First-principles data

Calculations on BaMg₂Cu₂ (space group I4/mmm, tetragonal) with DFT (r2SCAN) yield a formation enthalpy of -0.01 eV per atom.

Calculations on YRu2Sb2 (space group I4/mmm) with PET-OMat-S (machine-learned potential) yield an average volume per atom of 21.3 A^3/atom.

With MS1, we obtain for GaAl3As3Bi (space group Pmm2) an average volume per atom of 25.3 A^3/atom.

Calculations on HfZr₂CN₂ (space group Immm, orthorhombic) with DFT (r2SCAN) yield a λ of 0.544 and an electron mean free path at 300 K of 7.938 nm.

Calculations on N (space group P42/mnm) (at 1 GPa) with CHGNet 0.3.0+D3(BJ) (machine-learned potential) (remark: doubtful: it relaxed to a cell whose proportions differ from the given one's by over 8%; without LO-TO splitting) yield a maximum zone-center phonon frequency (no LO-TO splitting) of 2400 1/cm. When N2 (Pa-3) at ambient pressure is measured, the highest zone-centre phonon is 2328 cm⁻¹ (Raman).

With DFT (r2SCAN), we obtain for CuAgGeS₂Te (space group P1, triclinic) an average volume per atom of 22.9 A^3/atom.

With DFT-PBEsol, we obtain for CdCN₂ (space group C2/m, monoclinic) an elastic modulus C11 of 119.4 GPa, an elastic modulus C12 of 61.51 GPa, an elastic modulus C13 of 81.24 GPa, an elastic modulus C33 of 264.3 GPa and an elastic modulus C44 of 11.79 GPa.

Calculations on NaBaAgVSe4 (space group I-4) with DFT (r2SCAN) yield an electronic density of states near the Fermi level (within about 0.2 eV) of 0.444 states/eV per atom, a spin polarization around the Fermi energy of 99.34 % and a max. atomic spin moment ms of 1.231 Bohr magnetons.

With PET-OMAD-S (machine-learned potential), we obtain for Pb₃Ge₂SeTe₄ (space group R3m, rhombohedral) a formation enthalpy of -0.28 eV per atom.

With PET-OMat-S (machine-learned potential), we obtain for Co₄Al₂InGe (space group Pmmm, orthorhombic) a B0 of 155 GPa.

With DFT (r2SCAN), we obtain for MgCd₂HgSe₄ (space group I4̄2m, tetragonal) (-1.2% equibiaxial strain in (001)) a calculated direct gap Eg,dir of 1.123 eV.

Calculations on LiMgLaPd₂ (space group I4̄m2, tetragonal) (under uniaxial strain of +0.8% in the [100] direction) with WC yield an electronic density of states near the Fermi level (within about 0.2 eV) of 0.483 states/eV per atom.

Calculations on Ga4AlSb3As2 (space group Imm2) with r²SCAN0+SOC yield a calculated direct gap Eg,dir of 1.540 eV.

Calculations on K₂SnTaO₆ (space group Fm3̄m, cubic) with DFT (r2SCAN) (remark: doubtful) yield a λ of 0.108 and an electron mean free path at 300 K of 8.137 nm.

With SevenNet-0 (machine-learned potential), we obtain for K₃VS₂Se₂ (space group Cmm2, orthorhombic) an average volume per atom of 59.9 A^3/atom.

With HISS, we obtain for PtZn₂Al (space group P4/mmm, tetragonal) an average volume per atom of 14.3 A^3/atom.

With PET-OMAD-S (machine-learned potential), we obtain for Mg2CdZnTe4 (space group P-4m2) (remark: without LO-TO splitting) a maximum zone-center phonon frequency (no LO-TO splitting) of 284 1/cm.

Calculations on LiTaRuPb (space group F4̄3m, cubic) with DFT-PBEsol yield an average volume per atom of 16.0 A^3/atom.

With DFT (r2SCAN), we obtain for ScMn₂Si₂ (space group I4/mmm, tetragonal) (remark: doubtful) an elastic modulus C44 of 91.38 GPa and a polycrystalline Poisson's ratio ν (Hill average) of 0.248.

With DFT (LDA), we obtain for CdZn₂Te₃ (space group Cc, monoclinic) (-1.5% equibiaxial strain in (001)) an average volume per atom of 28.9 A^3/atom.

With DFT (LDA), we obtain for PdAuNiSn (space group P3m1, trigonal) a formation enthalpy of -0.07 eV per atom.

With LMBJ, we obtain for CdZn₇Se₂Te₆ (space group Pmm2, orthorhombic) (-0.8% equibiaxial strain in (010)) a calculated direct gap Eg,dir of 2.097 eV.

Calculations on LaIr₂Ga₂ (space group I4/mmm, tetragonal) with DFT-PBEsol yield a ρλ figure of merit for basal-plane transport of 21.96 10⁻¹⁶ Ω m², a (ρλ)_c of 7.920 10⁻¹⁶ Ω m², a polycrystalline Poisson's ratio ν (Hill average) of 0.314, an aggregate compressional wave velocity VP of 4.197 km/s, a transverse elastic wave velocity in the polycrystal of 2.186 km/s and a Debye temperature from elastic wave velocities of 276.1 K.

Calculations on InAu₂Bi (space group Pm, monoclinic) with hybrid DFT (HSE06) (remark: doubtful: it relaxed to a cell whose proportions differ from the given one's by over 8%) yield a lowest optical phonon frequency at Γ (imaginary shown as negative) of 36.21 1/cm.

With DFT (r2SCAN), we obtain for GaAlNP (space group P3m1, trigonal) (P = 3 GPa) an average volume per atom of 15.1 A^3/atom.

Calculations on α-Ta₂C with DFT-PBEsol (remark: without LO-TO splitting) yield a maximum zone-center phonon frequency (no LO-TO splitting) of 667 1/cm.

With WC, we obtain for LuCuIn₃ (space group I4mm, tetragonal) an average volume per atom of 22.0 A^3/atom.

With AM05, we obtain for PbGe₂Si₅ (space group I4̄2m, tetragonal) (remark: doubtful: the gap is so narrow that the bands may be crossed or inverted) a calculated Eg of 0.14 eV.

Calculations on CaO2 (space group Pna21) (-2% biaxial strain in the (001) plane) with vdW-DF-cx yield an energy relative to the unstrained structure of 5.402 meV/atom and an average in-plane stress (tensile positive) of -3.326 GPa.

With hybrid DFT (HSE06), we obtain for BaY₂S₂Se₂ (space group Cccm, orthorhombic) a calculated direct gap Eg,dir of 3.267 eV.

With hybrid DFT (HSE06), we obtain for BaAg₂Sn₃ (space group P6/mmm, hexagonal) a formation enthalpy of -0.31 eV per atom.

Calculations on CsRbZn₂Sb₂ (space group P3̄m1, trigonal) with hybrid DFT (HSE06) yield a conduction-band effective mass of 0.10 mₑ.